Calculated properties

When CsCl-type LaTl (space group Pm-3m, cubic) is calculated with RPBE, the a is 4.042 Å. When it is measured, a = 3.936 Å (diffraction).
We ran r2SCAN+rVV10 on cerium-doped Hf0.5Zr0.5O2 in the polar Pca2_1 phase, Ce on 6.25% of cation sites ((001) film, biaxial strain ε = -3%, one quasi-random cation arrangement in a Hf15Zr15Ce2O64 cell) (remark: not checked against measurements) and found that its lattice constant a is 5.112 Å, its cell parameter b is 4.915 Å and its c lattice parameter is 5.201 Å.
We ran LDA on the Ruddlesden-Popper phase Sr4Ti3O10 ((001) film clamped to the lattice of SrVO3, space group Cmce, the ideal Ruddlesden-Popper cell's axes a ≤ b) (remark: not checked against measurements) and found that its a is 3.776 Å, its unit-cell edge length b is 3.776 Å, its unit cell parameter c is 28.215 Å, its formula-unit volume is 201.17 Å3 and its mean metal–anion–metal bridging angle between octahedra is 170.4 °.
When cubic zinc-blende ZnO with 16.7% of the cations substituted by Na and 16.7% by Al (fully relaxed, single Zn32Na8Al8O48 SQS) is calculated with r2SCAN+rVV10 (remark: not checked against measurements), the lattice constant a is 4.559 Å.
When Mg and Si co-doped wurtzite AlN (16.7% and 16.7% of cation sites, respectively) ((0001) film, biaxial strain ε = 0%, one quasi-random cation arrangement in an Al32Mg8Si8N48 cell) is calculated with r2SCAN+rVV10 (remark: not checked against measurements), the lattice constant a is 3.116 Å and the c lattice parameter is 4.983 Å.
We ran r2SCAN on layered hexagonal (held flat) Al0.75Sc0.25N with Gd on 12.5% of the cation sites (stress-free, one quasi-random Al30Sc12Gd6N48 cell) (remark: not checked against measurements) and found that its lattice constant a is 3.495 Å and its c lattice parameter is 4.414 Å.
We ran LDA on zinc blende GaN with Mg on 33.3% of the cation sites and Ta on 16.7% of the cation sites (stress-free, one quasi-random Ga24Mg16Ta8N48 cell) (remark: not checked against measurements) and found that its lattice constant a is 4.583 Å.
When cubic zinc-blende ZnO with 4.17% of the cations substituted by Li and 4.17% by In (fully relaxed, single Zn44Li2In2O48 SQS) is calculated with LDA (remark: not checked against measurements), the lattice constant a is 4.503 Å.
We ran r2SCAN on La-substituted Ga0.75Sc0.25N in the zinc blende structure, with a La cation site fraction of 12.5% (fully relaxed, single Ga30Sc12La6N48 SQS) (remark: not checked against measurements) and found that its lattice constant a is 4.720 Å.
When Ca and Zr co-doped wurtzite Al0.75Sc0.25N (8.33% and 8.33% of cation sites, respectively) (fully relaxed, single Al28Sc12Zr4Ca4N48 SQS) is calculated with r2SCAN+rVV10 (remark: not checked against measurements), the lattice constant a is 3.336 Å and the c lattice parameter is 5.024 Å.
When intermetallic CaIn (space group Pm-3m, cubic) is calculated with PBEsol (remark: the lattice has imaginary phonons at 295 K in one or more functionals), the a is 3.795 Å. Experiment gives it a = 3.856 Å (CsCl type).
We ran r2SCAN+rVV10 on Ga/Sb co-substituted anatase TiO2 with 1 Ga and 1 Sb on the Ti sublattice per 8 f.u. (most stable configuration found, cell and ions fully relaxed, P-42m symmetry, ideal anatase axes (a ≤ b)) (remark: not checked against measurements) and found that its a is 3.779 Å, its unit-cell edge length b is 3.779 Å, its unit cell parameter c is 9.696 Å and its formula-unit volume is 34.61 Å3.
We ran r2SCAN on polar orthorhombic (Pca21) Hf0.75Zr0.25O2 with Sc on 6.25% of the cation sites and compensating vacancies on 1.56% of the O sites (fully relaxed, single Hf23Zr7Sc2O63 SQS) (remark: not checked against measurements) and found that its lattice constant a is 5.248 Å, its cell parameter b is 5.039 Å and its c lattice parameter is 5.079 Å.
When polar orthorhombic (Pca21) Hf0.5Zr0.5O2 with Mg on 3.12% of the cation sites and compensating vacancies on 1.56% of the O sites ((001) film, biaxial strain ε = +2%, one quasi-random cation arrangement in a Zr16Hf15MgO63 cell) is calculated with LDA (remark: not checked against measurements), the lattice constant a is 5.292 Å, the cell parameter b is 5.096 Å and the c lattice parameter is 4.962 Å.
When a perovskite SrTiO3 supercell of 4 formula units with 2 Ti replaced by Al and 1 O removed (minimum-energy configuration among those sampled, fully optimized, P4/mmm symmetry, a ≤ b ≤ c in pseudocubic notation) is calculated with PBEsol (remark: not checked against measurements), the a is 3.810 Å, the unit-cell edge length b is 3.810 Å, the unit cell parameter c is 3.889 Å, the formula-unit volume is 56.45 Å3 and the mean metal–anion–metal bridging angle between octahedra is 171.7 °.
We ran r2SCAN+rVV10 on layered hexagonal (held flat) GaN with Mg on 12.5% of the cation sites and compensating vacancies on 4.17% of the N sites (stress-free, one quasi-random Ga42Mg6N46 cell) (remark: not checked against measurements) and found that its lattice constant a is 3.354 Å and its c lattice parameter is 4.586 Å.
When polar orthorhombic (Pca21) ZrO2 with N on 3.12% of the anion sites and compensating vacancies on 1.56% of the O sites ((001) film at 0% biaxial strain, Zr32O61N2 cell) is calculated with r2SCAN+rVV10 (remark: not checked against measurements), the lattice constant a is 5.266 Å, the cell parameter b is 5.064 Å and the c lattice parameter is 5.102 Å.
When h-BN-like AlN with 4.17% B substitution on the cation sublattice, layers constrained to be planar (on a wurtzite-phase (0001) template at +2% epitaxial strain, single quasirandom Al46B2N48 supercell) is calculated with PBEsol (remark: not checked against measurements), the lattice constant a is 3.153 Å and the c lattice parameter is 4.366 Å.
We ran r2SCAN+rVV10 on polar orthorhombic (Pca2_1) HfO2, Ta on 12.5% of cation sites, compensating cation vacancies on 3.12% of cation sites (fully relaxed, single Hf27Ta4O64 SQS) (remark: not checked against measurements) and found that its lattice constant a is 5.216 Å, its cell parameter b is 4.993 Å and its c lattice parameter is 5.034 Å.
When rutile-phase TiO2 doped substitutionally with 1 Ca in place of Ti and interstitially with 2 H per 8 formula units (most stable configuration found, cell and ions fully relaxed, Cm symmetry, ideal rutile axes (a ≤ b)) is calculated with PBEsol (remark: not checked against measurements), the a is 4.584 Å, the unit-cell edge length b is 4.859 Å, the unit cell parameter c is 3.014 Å, the formula-unit volume is 33.48 Å3 and the greatest deviation of any interaxial angle from 90° is 4.0 °.
We ran r2SCAN+rVV10 on layered hexagonal (held flat) Al0.75Sc0.25N with In on 4.17% of the cation sites (stress-free, one quasi-random Al34Sc12In2N48 cell) (remark: not checked against measurements) and found that its lattice constant a is 3.411 Å and its c lattice parameter is 4.292 Å.
We ran r2SCAN+rVV10 on anatase TiO2:Ga,V (1 Ga and 1 V at Ti sites, 8-formula-unit cell) (most stable configuration found, cell and ions fully relaxed, P-42m symmetry, ideal anatase axes (a ≤ b)) (remark: not checked against measurements) and found that its a is 3.750 Å, its unit-cell edge length b is 3.750 Å, its unit cell parameter c is 9.567 Å and its formula-unit volume is 33.63 Å3.
We ran r2SCAN on Au and found that its a is 4.1245 Å. As measured, it has a = 4.079 Å (fcc, 298 K, X-ray diffraction).
When LiCu2Ge (lithium copper germanide) (space group Fm-3m, cubic) is calculated with r2SCAN, the a is 5.832 Å. In the lab, it shows a = 5.892 Å (diffraction).
We ran r2SCAN on Sb-substituted GaN in the zinc blende structure, with a Sb cation site fraction of 4.17% (fully relaxed, single Ga46Sb2N48 SQS) (remark: not checked against measurements) and found that its lattice constant a is 4.529 Å.
When polar orthorhombic (Pca21) HfO2 with Mg on 6.25% of the cation sites and compensating vacancies on 3.12% of the O sites (fully relaxed, single Hf30Mg2O62 SQS) is calculated with LDA (remark: not checked against measurements), the lattice constant a is 5.156 Å, the cell parameter b is 4.982 Å and the c lattice parameter is 5.014 Å.
We ran r2SCAN on polar orthorhombic (Pca21) Hf0.5Zr0.5O2 with Sc on 12.5% of the cation sites and compensating vacancies on 3.12% of the O sites ((001) film, biaxial strain ε = -2%, one quasi-random cation arrangement in a Hf14Zr14Sc4O62 cell) (remark: not checked against measurements; the polar phase is strongly distorted) and found that its lattice constant a is 5.130 Å, its cell parameter b is 4.953 Å and its c lattice parameter is 5.155 Å.
When Be-substituted wurtzite ZnO (25% cation-site substitution) ((0001) film, biaxial strain ε = -3%, one quasi-random cation arrangement in a Zn36Be12O48 cell) is calculated with LDA (remark: not checked against measurements), the lattice constant a is 2.963 Å and the c lattice parameter is 5.069 Å.
We ran r2SCAN on LaRu2Ge2 (lanthanum ruthenium germanide) (space group I4/mmm, tetragonal) and found that its a is 4.308 Å and its unit-cell parameter c is 10.141 Å. Experiment gives LaRu2Ge2 (I4/mmm) a = 4.288, c = 10.133 Å (CeAl2Ga2 type).
When PbTiO3 in its perovskite form (epitaxial (001) film, in-plane biaxial strain of +2%, orthorhombic Amm2, pseudocubic a ≤ b) is calculated with r2SCAN+rVV10 (remark: not checked against measurements), the a is 4.066 Å, the unit-cell edge length b is 4.066 Å, the unit cell parameter c is 3.838 Å, the formula-unit volume is 63.45 Å3 and the mean metal–anion–metal bridging angle between octahedra is 165.2 °.
We ran PBEsol on layered hexagonal (held flat) AlN with Ca on 8.33% of the cation sites and Zr on 8.33% of the cation sites (stress-free, one quasi-random Al40Ca4Zr4N48 cell) (remark: not checked against measurements) and found that its lattice constant a is 3.391 Å and its c lattice parameter is 4.293 Å.
We ran LDA on wurtzite AlN with Ca on 16.7% of the cation sites and Si on 16.7% of the cation sites ((0001) film at 0% biaxial strain, one quasi-random Al32Ca8Si8N48 cell) (remark: not checked against measurements) and found that its lattice constant a is 3.162 Å and its c lattice parameter is 5.035 Å.